DFT results

* InGa<sub>3</sub>PBi<sub>3</sub> (space group Pmm2): PET-MAD-S 1.6 (machine-learned potential) mean atomic volume 30 Å^3/atom
* FeCo<sub>3</sub>Pd (space group P1), atomic ordering with Cm symmetry: MACE-MPA-0 (machine-learned potential) mean atomic volume 12 Å^3/atom
* CaCo<sub>2</sub>Pb<sub>2</sub> (space group I4/mmm): DFT (PBEsol) mean atomic volume 21 Å^3/atom
* Xe (space group P6<sub>3</sub>/mmc): PET-MAD-S 1.6+D3(BJ) (machine-learned potential) mean atomic volume 58 Å^3/atom
* CrPd<sub>2</sub>O<sub>6</sub> (space group C2/m), alternating spin-up and spin-down (110) planes: r2SCAN+rVV10 mean atomic volume 11 Å^3/atom
* Al4As3Sb (space group P-4m2): DFT (PBEsol) mean atomic volume 24 Å^3/atom
* V3Co7 (space group C2/m), -0.5% biaxial strain in the (100) plane: DFT (r2SCAN) mean atomic volume 11 Å^3/atom
* PdIn<sub>2</sub> (space group Fm-3m): DFT (PBEsol) mean atomic volume 21 Å^3/atom
* In<sub>5</sub>GaN<sub>5</sub>As (space group Cm): PET-MAD-S 1.6 (machine-learned potential) mean atomic volume 16 Å^3/atom
* HfSn2SSe5 (space group P3m1), +1.5% uniaxial strain along [1-100]: r2SCAN+D3(BJ) mean atomic volume 26 Å^3/atom
* TiSe<sub>2</sub> (space group P6<sub>3</sub>mc), at 3 GPa: rev-vdW-DF2 mean atomic volume 20 Å^3/atom; vs experimental value: TiSe2 (P-3m1) at ambient pressure: volume 21.60 Å³/atom (diffraction)
* NiTi (space group P-3): DFT (r2SCAN) mean atomic volume 13 Å^3/atom; vs experimental value: volume 13.66 Å³/atom (diffraction)
* HfSiC<sub>2</sub> (space group Pmm2): DFT (r2SCAN) mean atomic volume 12 Å^3/atom
* Hf<sub>4</sub>BP<sub>3</sub> (space group Pm-3m), at 1.5 GPa: DFT (r2SCAN) mean atomic volume 17 Å^3/atom
* TiNi<sub>2</sub>Zn (space group P4/mmm): PET-OMat-S (machine-learned potential) mean atomic volume 13 Å^3/atom
* MoZn<sub>7</sub> (space group Fm-3m): DFT (PBEsol) mean atomic volume 14 Å^3/atom